When cubic Cs2FeBr6 (space group Fm-3m) is calculated with r²SCAN+U, the mass density is 4.33 g/cm3, the E_hull (compound itself excluded from the hull) is 69 meV/atom and the density of states at the Fermi level is 0.86 per eV per atom. We ran PBE on hexagonal ordered W0.75Mo0.25C (space group P-6m2) and found that its mass density is 13.76 g/cm3, its E_hull (compound itself excluded from the hull) is 1 meV/atom, its E_coh per atom is 8.01 eV atom⁻¹ and its density of states at the Fermi level is 0.18 per eV per atom. When orthorhombic Sr4FeO5 (space group Cmcm) is calculated with r²SCAN+rVV10, the total magnetic moment per atom is 0.0 μB/atom. We ran HSEsol on tetragonal CsKMg2Bi2 (space group P4/nmm) and found that its enthalpy of formation is -0.6 eV atom⁻¹. When monoclinic LaNiGa (space group P2_1/c) is calculated with r2SCAN, the enthalpy of formation is -0.6 eV atom⁻¹. When monoclinic EuTiO3Cl (space group C2/m) is calculated with PBEsol, the f-electron excitation energy to the unoccupied bands in the Hubbard-I approximation is 8.5 eV. When GeBr2 (space group Pmn21) is calculated with r²SCAN+rVV10, the total magnetic moment per atom is 0.0 μB/atom. When AgInSi2As4 (space group I-4) is calculated with r²SCAN+rVV10, the calculated VBM–CBM gap is 0.6 eV. When orthorhombic ordered Zr0.5Ti0.5I2 (space group Pmn2_1) is calculated with r²SCAN+rVV10, the site magnetic moment (max.) is 1.26 μ_B, the saturation magnetic polarisation Js is 0.00 T and the energy of the lowest non-ferromagnetic order relative to the ferromagnetic state is -129 meV per magnetic atom. We ran r2SCAN on hexagonal SrPt2ZnIn2 (space group P6/mmm) (no spin) and found that its mass density is 10.19 g/cm3, its E_coh per atom is 3.92 eV atom⁻¹ and its density of states at the Fermi level is 0.30 per eV per atom. When cubic Ra2NbMoO6 (space group Fm-3m) is calculated with r²SCAN+U, the mass density is 8.49 g/cm3 and the E_hull (compound itself excluded from the hull) is -68 meV/atom. When NpNH (space group P4/nmm) is calculated with r2SCAN, the mass density is 10.41 g/cm3 and the E_coh per atom is 4.99 eV atom⁻¹. When triclinic (C5H6S4Br)2(Br2)(Br3)2 (space group P-1) is calculated with r²SCAN+D4, the enthalpy of formation is 0.0 eV atom⁻¹. We ran DD-r²SCANH with spin-orbit coupling on rhombohedral Ca2Hf7O16 (space group R-3) and found that its minimum direct energy gap less the fundamental gap with the dielectric-dependent hybrid DD-r²SCANH is 0.03 eV. We ran r²SCAN+U on monoclinic Li17Mn7SeO25 (space group Cm) (metal: Li, role: cathode) and found that its average discharge voltage to a 1.5 V cutoff vs. Li metal is 1.83 V, its capacity for lithium uptake on discharge to 1.5 V is 382 mAh/g and its volume change on Li uptake down to 1.5 V is 38 %. We ran r²SCAN+rVV10 on rhombohedral KZn2(BO3)Cl2 (space group R32) and found that its total magnetic moment per atom is 0.0 μB/atom. When rhombohedral Ba4Al2O7 (space group R-3m) is calculated with PBE, the calculated VBM–CBM gap is 2.0 eV. When triclinic Li2Y2Co15 (space group P1) is calculated with r2SCAN, the enthalpy of formation is 0.0 eV atom⁻¹. We ran r2SCAN on monoclinic NaMnSi2O6 (space group C2/c) and found that its mean atomic volume is 11 Å^3/atom. Experimentally, it has a volume of 10.60 Å³/atom (diffraction). When hexagonal Fr2TiSi3O9 (space group P6_3/m) is calculated with r²SCANh, the calculated VBM–CBM gap is 4.5 eV. We ran r²SCAN+U on orthorhombic MnFeO2(OH)2 (space group Fdd2) and found that its site magnetic moment (max.) is 3.93 μ_B, its saturation magnetic polarisation Js is 0.00 T and its energy of the lowest non-ferromagnetic order relative to the ferromagnetic state is -93 meV per magnetic atom. When trigonal MnRu2O6 (space group P-31m) is calculated with r²SCAN+U, the total magnetic moment per atom is 0.1 μB/atom. When orthorhombic Zn2BeMoN4 (space group Pmn2_1) is calculated with HSE06, the mean atomic volume is 11 Å^3/atom. When tetragonal CsAuBr2 (space group I4/mcm) is calculated with r²SCAN+rVV10, the total magnetic moment per atom is 0.0 μB/atom.